Calculated properties

formula, space group, system, experiment, theory, remark, highest optical phonon frequency at Γ [1/cm]
ScIrSb, "P6̄2m, #189", -, -, DFT-r2SCAN, without LO-TO splitting, 258
Ge₂BiSb₃Te₈, "Pm, #6", -, -, MACE-MPA-0 (machine-learned potential), without LO-TO splitting, 145
Co₃Ni₂Si₁₀, "Immm, #71", -, -, MACE-MPA-0 (machine-learned potential), without LO-TO splitting, 363
HfTaO₄, "P4/mmm, #123", -, -, DFT-PBEsol, without LO-TO splitting, 586
CuMg4As3, P-6m2, -, -, MACE-MPA-0 (machine-learned potential), without LO-TO splitting, 337
K₃Au₃Sb₂, "R3̄m, #166", uniaxial strain ε = -0.75% along [0001], -, PET-OMat-S (machine-learned potential), without LO-TO splitting, 182
Cu₂ZnPbS₄, "I4̄, #82", -, -, PET-OMat-S (machine-learned potential), without LO-TO splitting, 283
Sr₂Ca₂Bi₂O, "Imm2, #44", -, -, SevenNet-0 (machine-learned potential), without LO-TO splitting, 273
In₄Ga₃As₇, "R3m, #160", -, -, PET-OMat-S (machine-learned potential), without LO-TO splitting, 245
ordered In₀.₅Ga₀.₅Te, "I222, #23", -3% biaxial strain parallel to (001), -, DFT-PBE, without LO-TO splitting, 201
ordered In₀.₇₅Ga₀.₂₅As, "R3m, #160", +1.6% biaxial strain parallel to (0001), -, MACE-MPA-0 (machine-learned potential), without LO-TO splitting, 228
Si, -, two-dimensional (2D) nanosheet, -, revPBE+D3(BJ), without LO-TO splitting, 592
BaGa2H2, P-3m1, +1.5% uniaxial strain along [0001], -, PET-MAD-S 1.6 (machine-learned potential), without LO-TO splitting, 1472
HfSnO₄, "Cmmm, #65", "uniaxial strain ∥ [001]: +2.4%, transverse dimensions constant", -, PET-MAD-S 1.6+D3(BJ) (machine-learned potential), without LO-TO splitting, 762
Ruddlesden-Popper Sr₂SnO₄, "I4/mmm, #139", +2.4% biaxial strain parallel to (100), -, rigid-ion Morse (force field), without LO-TO splitting, 782
SrCo₂O₃, "Cmmm, #65", -, -, CHGNet 0.3.0 (machine-learned potential), doubtful: it relaxed to a cell whose proportions differ from the given one's by over 8%; without LO-TO splitting, 411
NbTaAl10, R-3, -, -, PET-OMAD-S (machine-learned potential), without LO-TO splitting, 369
ordered Hf₀.₅Zr₀.₅Si₀.₅Ge₀.₅, "Pm, #6", -, -, MACE-MPA-0 (machine-learned potential), without LO-TO splitting, 341
ZrO₂, "P4₂/nmc, #137", "(001)-plane biaxial strain: +3.6%, cell clamped out of plane", "unstrained ZrO2 (tetragonal, P42/nmc): highest zone-centre phonon = 648 cm⁻¹ (powder, Raman spectroscopy)", SevenNet-l3i5 (machine-learned potential), without LO-TO splitting, 583
TaRhCo₂, "P4/mmm, #123", "(100)-plane biaxial strain: +1.5%, cell clamped out of plane", -, DFT-PBEsol, without LO-TO splitting, 240
ordered Ge₀.₂₅Si₀.₇₅O₂, "Cmmm, #65", -1.5% biaxial strain parallel to (010), -, PET-MAD-S 1.6 (machine-learned potential), without LO-TO splitting, 946
SnCdS₂, "P4/mmm, #123", -, -, rVV10, without LO-TO splitting, 179
GaTaC₂, "R3m, #160", keeping the GaVC₂ lattice, -, DFT-PBE, without LO-TO splitting, 837
TlBiS₂, "R3̄m, #166", -, -, SevenNet-l3i5 (machine-learned potential), without LO-TO splitting, 225
LiSrIn₃P₄, "P4̄3m, #215", -, -, DFT-PBE, without LO-TO splitting, 376
GeSi₅C₆, "P31m, #157", -, -, DFT-PBEsol, without LO-TO splitting, 839
Cu₃AgBr₄, "P4̄3m, #215", -, -, GFN1-xTB (tight binding), without LO-TO splitting, 180
ordered Ge₂.₅Si₀.₅N₄, "R3̄m, #166", -, -, PET-OMat-S (machine-learned potential), without LO-TO splitting, 809
TiSi, "Cmmm, #65", "(001)-plane biaxial strain: +2.25%, cell clamped out of plane", -, DFT-PBEsol, without LO-TO splitting, 342
MgSiNSb, "P3m1, #156", -, -, revPBE, without LO-TO splitting, 823
MgCd, Fd-3m, -, -, DFT-PBEsol, without LO-TO splitting, 223
hcp Cu, P63/mmc, +1% biaxial strain in the (0001) plane, -, DFT-PBEsol, without LO-TO splitting, 256